Computed values

NaCl-type SnS
functional: PBEsol
G$_{VRH}$: 33.75 GPa
Hill Young's modulus E$_H$: 85.61 GPa
elastic constant C$_{11}$: 155.9 GPa
elastic constant C$_{12}$: 14.37 GPa
elastic constant C$_{44}$: 19.53 GPa
Hill-averaged Poisson ratio: 0.268
experimental value: SnS (Pnma): shear modulus = 14.5 GPa (ultrasonic pulse echo), Young's modulus = 39.6 GPa (ultrasonic pulse echo), Poisson's ratio = 0.251 (polycrystal, 97% dense, ultrasonic longitudinal and transverse speeds)

Sn2Ge3 in Cm
functional: PET-MAD-S 1.6 (machine-learned potential)
G$_{VRH}$: 28.12 GPa
Hill Young's modulus E$_H$: 71.22 GPa
Hill-averaged Poisson ratio: 0.266
Vickers hardness (empirical model): 4.246 GPa
longitudinal sound velocity v$_l$ (polycrystalline): 4.025 km s⁻¹
transverse acoustic velocity v$_T$ in polycrystalline form: 2.272 km s⁻¹

cubic CdSe in F$\bar{4}$3m
functional: r²SCAN
G$_{VRH}$: 15.10 GPa
Hill Young's modulus E$_H$: 41.26 GPa
elastic constant C$_{11}$: 62.78 GPa
elastic constant C$_{12}$: 45.96 GPa
elastic constant C$_{44}$: 22.32 GPa
experimental value: CdSe (F-43m): Young's modulus = 53 GPa (film, on GaSb (211)B substrate, nanoindentation); CdSe (P63mc): shear modulus = 15.3 GPa

diamond cubic Si in Fd$\bar{3}$m
functional: GFN1-xTB (tight binding)
G$_{VRH}$: 47.09 GPa
Hill Young's modulus E$_H$: 119.0 GPa
elastic constant C$_{11}$: 129.4 GPa
elastic constant C$_{12}$: 61.32 GPa
elastic constant C$_{44}$: 58.51 GPa
experimental value: shear modulus = 63.7 GPa (300 K), Young's modulus = 160 GPa (300 K, nominal value), C11 = 165.7 GPa (diamond cubic, single crystal, 300 K, picosecond acoustics phonon imaging), C12 = 64 GPa (single crystal, 300 K), C44 = 79.6 GPa (single crystal, 298 K, adiabatic)